lithium beryllium silicate [Pc, monoclinic], (032) face / r2SCAN+rVV10 (remark: may be polar) / surface energy γ: 1.20 J/m²
CuAlOSe [P4/nmm] / DFT (r2SCAN) / ε at σ_max in tension: 12 % / ideal strength under tension parallel to c: 13.98 GPa
PdMgCa [Pnma, orthorhombic], (101) face / DFT (r2SCAN) / workfunction: 2.91 eV
alpha-Al4SiC4, element: C / r2SCAN, with a core hole / average C 1s core-electron binding energy (CEBE) in the core-hole approach: 281.55 eV / range of C 1s core-level binding energies across sites: 1.92 eV
2H-barium nickelate [P63/mmc, hexagonal] / DFT (r2SCAN) / mean atomic volume: 13.2 Å^3/atom [measured: volume 13.20 Å³/atom (diffraction)]
Zr2MgH6 [R-3m, rhombohedral] / DFT (r2SCAN) / H2 release energy: 0.95 eV per molecule / relative mass loss Δm/m0 for the first H2 release step: 0.95 %
NiLi3O3 [Pnnm, orthorhombic] / r2SCAN+U / crystallographic density Dx: 3.16 g/cc / formation energy ΔEcp relative to the most competing phases: 49 meV atom⁻¹
sodium magnesium hydride [Pm-3m, cubic] / DFT (r2SCAN) / mean atomic volume: 11.2 Å^3/atom [measured: NaMgH3 (Pnma): volume 11.38 Å³/atom (diffraction)]